First-principles data

GGA-PBEsol run on SrAg5 in F-43m finished: volume = 20 Å³ per atom [experiment: SrAg5 (P6/mmm): volume = 21.47 Å³/atom (diffraction)]
MACE-MPA-0 (machine-learned potential) run on MgCuAl4 in C2/m, no. 12 finished: bulk modulus = 77 GPa
vdW-DF-cx run on RaAu2Cl6 in Immm, no. 71 finished: energy of formation = -1.1 eV per atom
HSE run on CrWSb4 in I422 finished: net moment = 0.6 μB per atom